DFT results

Within r2SCAN+rVV10, lanthanum yttrium iridium oxide (LaY2IrO7) (Cmcm) (remark: doubtful: it includes the strain energy of another functional's geometry) is found to have an enthalpy of mixing ΔH_mix from the Cmcm end members La3IrO7 and Y3IrO7 of -27.08 meV/atom.
intermetallic Al3InCu2 (Fmm2) was studied in r2SCAN+D3(BJ) (remark: doubtful: it includes the strain energy of another functional's geometry), where its enthalpy of mixing ΔH_mix from the I4/mcm end members Al2Cu and In2Cu equals 64.26 meV/atom.
Sc5SbTe5 (P-1) was studied in HSE06, where its electronic DOS in a window of about ±0.4 eV centered on the Fermi energy equals 0.338 states/eV per atom.
Within HSE06, the (11-20) surface of Ge5SSe3Te (R3m) (t_film = 4.0 Å) is found to have a calculated energy gap of 1.54 eV.
Within r2SCAN+D4, the (100) surface of intermetallic Ag2In (Pnma) (t_film = 11.9 Å) is found to have a calculated energy gap of 0.00 eV.
Within r2SCAN, a neutral vanadium-on-W antisite defect in intermetallic VWCr2 (P4/mmm) (32-atom host supercell) is found to have a mean outward NN displacement Δr around the defect of -0.017 angstrom and a displacement d_max of the most displaced host atom of 0.019 angstrom.
A thin (111)-oriented layer of copper phosphide (Cu2P) (approximately 12 Å thick, with Au on the outermost Cu sites) was studied in PBEsol, where its mean NN distance equals 2.326 angstrom, its vertical distance between the top and bottom atoms equals 11.09 angstrom and its nearest-neighbour distance from a substitution site to the rest of the slab equals 2.354 angstrom.
SrHOBr (P63mc) was studied in SevenNet-0 (machine-learned potential) (remark: without LO-TO splitting), where its highest-frequency Γ mode without LO–TO splitting equals 3642 1/cm.
Within DD-r2SCANH, S replacing Br in PdSe6Br2 (P-1) (1 out of 6) is found to have a calculated HOMO-LUMO gap of 0.871 eV, a total magnetic moment per cell of 1 μ_B and a maximum local spin moment of 0.331 μ_B.
A neutral Cu vacancy (site 3 of 3) in intermetallic MgSc6Cu5 (Cmmm) (36 atoms per supercell, pure elements as reference) was studied in r2SCAN, where its energy of formation equals 1.14 eV.
A neutral Sb vacancy (9-fold site) in cesium potassium silver antimonide (Cs3KAg2Sb2) (Pm) (32-atom host supercell) was studied in HSE06, where its mean outward NN displacement Δr around the defect equals -0.058 angstrom and its displacement d_max of the most displaced host atom equals 0.606 angstrom.
Within optB88-vdW, Au replacing Mg in magnesium mercury sulfide (MgHg3S4) (P-43m) (1 out of 4) (remark: doubtful: it includes the strain energy of another functional's geometry) is found to have a substitutional energy of 4.20 eV.
The (101) surface of intermetallic Pd3CuGa2 (P4/mmm) (t_film = 11.7 Å) was studied in HSE06 (remark: doubtful: it includes the strain energy of another functional's geometry), where its surface energy per unit area equals 1.46 J m⁻².
Within r2SCAN, a neutral Fe vacancy (site 1 of 4) in intermetallic MnFe9Co2 (P4/mmm) (24-atom host supercell) is found to have a mean outward NN displacement Δr around the defect of -0.106 angstrom and a displacement d_max of the most displaced host atom of 0.124 angstrom.
Within r2SCAN, the (110) surface of intermetallic MgSc3Pd2 (P4/mmm) (t_film = 9.5 Å) is found to have a mean NN distance of 2.774 angstrom, a vertical distance between the film's topmost and bottommost nuclei of 7.304 angstrom and a separation of the closest pair of atoms of 2.614 angstrom.
Within PBEsol+U, monoclinic wolframite ScNbO4 is found to have a calculated maximum gap around the Fermi energy of 3.489 eV and a calculated HOMO-LUMO gap of 3.489 eV. Experiment gives it a band gap of 4.8 eV (monoclinic wolframite-type, powder, UV-vis diffuse reflectance).